Calculated properties

With PBE+D3(BJ), we obtain for a sheet of AlVSe2Te2 [Pm] (2 layers) (remark: doubtful) a spin polarization near the Fermi level of 48.38 %.
Calculations on a (111) film of Ni3Fe (about 8 Å thick, with Pd for the outermost Ni) with revPBE (remark: doubtful) yield a spin polarization near the Fermi level of -48.13 %.
Calculations on the (11-20) facet of AlB2-type Ga2Dy (4.3 Å slab) with PBE yield a spin polarization near the Fermi level of -67.77 % and a maximum local spin moment of 4.480 Bohr magnetons.
With PBEsol, we obtain for the (100) facet of Ga2Pd2Ce [P4/nmm] (4.2 Å slab) a spin polarization near the Fermi level of 70.25 % and a maximum local spin moment of 0.848 Bohr magnetons.
Calculations on Al2LaCeSi2 [Imm2] with PBE yield a spin polarization near the Fermi level of 78.13 % and a maximum local spin moment of 0.706 Bohr magnetons.
Calculations on the (10-10) facet of L11 CuNi (5.7 Å slab) with PBEsol (remark: doubtful) yield a spin polarization near the Fermi level of -41.97 %.
Calculations on a (311) film of aluminium (about 11 Å thick, with titanium in place of the outermost aluminum) with optB86b-vdW yield a spin polarization near the Fermi level of 29.96 % and a maximum local spin moment of 0.573 Bohr magnetons.
With r2SCAN+rVV10, we obtain for CuAu-type PtNi a spin polarization near the Fermi level of -58.89 % and a maximum local spin moment of 0.963 Bohr magnetons. As measured, Ni0.5Pt0.5 (alloy, Fm-3m) has an ordered moment of 0.28 μB (for Ni, magnetic diffuse neutron scattering).
With PBE, we obtain for FeGeNi4O8 [F-43m] (remark: not the ground state) a spin polarization near the Fermi level of 32.31 %.
With PBEsol, we obtain for a neutral V vacancy in VCo2Al [Fm-3m] (32-atom cell) (remark: doubtful: the average over energy may be far from the value at the Fermi level itself, and can even change the other way) a spin polarization near the Fermi level of 46.71 %.
With PBE+U, we obtain for the (100) surface of rutile VO2 [P42/mnm] (9.2 Å film) a spin polarization near the Fermi level of 100 % and a maximum local spin moment of 1.445 Bohr magnetons.
Calculations on the (010) facet of Co2Fe3 [Fmmm] (5.9 Å slab) with PBEsol yield a spin polarization near the Fermi level of -54.63 % and a maximum local spin moment of 2.667 Bohr magnetons.
With r2SCAN, we obtain for the (110) surface of CoPt2Cu [Pmmm] (8.6 Å film) (remark: doubtful) a spin polarization near the Fermi level of -37.59 %.
With PBEsol, we obtain for the (11-20) facet of cobalt monoaluminide [P-6m2] (8.1 Å slab) (remark: doubtful) a spin polarization near the Fermi level of -34.33 %.
With PBEsol, we obtain for the (001) facet of Cu3Ni2 [Immm] (12.7 Å slab) (remark: doubtful) a spin polarization near the Fermi level of -52.83 %.
Calculations on the (11-20) facet of iron palladium [R-3m] (6.8 Å slab) with PBE (remark: doubtful) yield a spin polarization near the Fermi level of -62.54 %.